Simulation summary

chalcopyrite CdGeP2, at the r2SCAN+rVV10 geometry by DFT (r2SCAN) (remark: of the electrons alone, at long wavelengths) => index of refraction (n) 3.28, Δn 0.0202 [experiment: refractive index = 3.15 (chalcopyrite, at 10600 nm), size of the birefringence = 0.0551 (at 850 nm, optically positive, prism)]
Rb4GeP4S12 [C2/c] by DFT (r2SCAN) => unit-cell parameter a 12.509 Å, cell length b 8.191 Å, unit-cell edge length c 23.909 Å, β 100.91 deg
Al2W3O12 (aluminum tungsten oxide) [Pbcn] by r²SCAN+rVV10, corrected for spin-orbit coupling => computed bandgap energy 5.01 eV
LiBa4Ga5Se12 (lithium barium gallium selenide) [P-42_1c] by MS2 => E_f -1.31 eV atom⁻¹
perovskite CrSmO3 by r²SCAN0 (remark: in its own antiferromagnetic order; 4f moments left out) => net magnetic moment μ 0.00 μB/atom
rock-salt AgBr by DFT (PBE) => bulk modulus B0 39 GPa [experiment: bulk modulus = 40.8 GPa (single crystal, 298 K, from single-crystal elastic constants)]
YbTe [Fm-3m] by optB88-vdW (remark: the same as its TO mode, since it is a metal in this method) => longitudinal-optical (LO) phonon frequency at the Brillouin zone center 115 cm⁻¹ [experiment: zone-centre LO phonon = 145 cm⁻¹ (IR)]
MnPS3 [C2/m] by LAK => Mn spin moment 4.42 Bohr magnetons [experiment: ordered moment = 4.43 μB (monoclinic layered, antiferromagnetic, for Mn, neutron powder diffraction)]